DFT results

Ag2HgSiTeS3 (Cm) / AMSET (on r2SCAN's bands) / μn in the cell 96.1 cm2/V·s / hole mobility (μh) of the cell's absorber 12.5 cm2/V·s
SrCo2H6 (Pmma), (110) surface / DFT (r2SCAN) / surface energy per unit area 0.91 J m-2
HfTi2N2 (Immm, No. 71) / DFT (r2SCAN) / mean atomic volume 12.3 Å³/atom
CaCoC2 (Amm2) / DFT (r2SCAN) / mass density 4.06 g cm⁻³ / formation energy ΔEcp relative to the most competing phases 57 meV/atom / cohesive energy per atom 5.63 eV/atom / N(EF) 0.12 per eV per atom
farringtonite-type Co3(PO4)2 / r2SCAN+U+rVV10 / shear modulus 34 GPa / modulus of elasticity in tension 91 GPa
BaCd (Cmcm, No. 63), spin-unpolarized / DFT (r2SCAN) / mass density 5.16 g cm⁻³ / cohesive energy per atom 1.87 eV/atom / N(EF) 0.828 per eV per atom
CF4 (C2/c, No. 15), (100) surface plane / r2SCAN+rVV10 / surface energy per unit area 0.09 J m-2
ErMnAl (Imma, No. 74) / DFT (r2SCAN) (remark: 4f moments left out) / maximum local magnetic moment 3.72 μB / magnetization 0.00 T / magnitude of the spin polarisation P at the Fermi energy 0.00 % / energy of the lowest non-ferromagnetic order relative to the ferromagnetic state -60 meV per magnetic atom
Mn3Cu (Cmcm, No. 63) / DFT (r2SCAN) / shear modulus 52 GPa / modulus of elasticity in tension 132 GPa
Na3Ag3Sb2 (R-3m) / hybrid DFT (HSE06) / calculated smallest direct gap 0.97 eV
Zr2Mn4P3 (P-62m, No. 189) / r2SCAN+DMFT at 600 K with a fixed double counting / magnetic-ion contribution to the states at the poorer edge of the DMFT gap (0 if there is no gap or a wide band sets it) 0.00 %
Ag2HgSnSe2S2 (C2), (20-1) surface / r2SCAN+rVV10 (remark: perhaps lowered by a distortion) / surface energy per unit area 0.44 J m-2
SrP (P-62m, No. 189) / hybrid DFT (HSE06) / calculated smallest direct gap 1.84 eV / calculated electronic band gap Eg with SOC included 1.12 eV
scheelite-type BaMoO4 (I4_1/a, No. 88), gap: HSE06, wavelength: 589, thickness: 500 / r2SCAN+U with independent particles and HSE06's gap, at 589 nm / sub-direct-gap refractive index n(589 nm) 1.98 / birefringence at 589 nm (if below the direct band gap) 0.032
alpha-SrCN2 / diffusion Monte Carlo on cohesion (with LDA's fixed nodes) / DMC cohesive energy 5.64 eV/atom
Ba3PbF8 (I4/mmm, No. 139) / DFT (r2SCAN) / mass density 5.57 g cm⁻³ / formation energy ΔEcp relative to the most competing phases 4 meV/atom / cohesive energy per atom 5.08 eV/atom
CuZnCr4Se8 (F-43m) / PBEsol+DMFT at 600 K with a fixed double counting, paramagnetic / band gap of the paramagnetic state from DMFT 0.0 eV / largest equal-time local moment ⟨m_z²⟩^(1/2) from dynamical mean-field theory (DMFT) 3.43 μB / DMFT local moment m_loc on long timescales 3.21 μB
Li4AgF5 (R-3m, No. 166) / hybrid DFT (HSE06) / calculated band-gap energy 4.07 eV
NaCr2S4 (P2/m, No. 10), (001) surface plane / DFT (r2SCAN) / surface energy per unit area 0.32 J m-2
AlTeI (P2_1/c, No. 14) / DFT (r2SCAN) / K0 11 GPa
Sc2O3 (R-3c, No. 167) / SCAN / formation energy -3.87 eV/atom; vs experimental value: Sc2O3 (C-type, Ia-3): formation enthalpy = -1906 kJ/mol, or -3.951 eV/atom
BiSeI (Pnma, No. 62) / hybrid DFT (HSE06) / calculated band-gap energy 2.17 eV; vs experimental value: band gap = 1.3 eV (experimental value quoted from Springer Materials)
Rb2NaAlO3 (P-1, No. 2) / r2SCAN+rVV10 / magnetic moment 0.00 Bohr magnetons per atom
MgV4O10 (P-1) / r2SCAN+U (remark: the magnetic order is undecided) / magnetic moment 0.13 Bohr magnetons per atom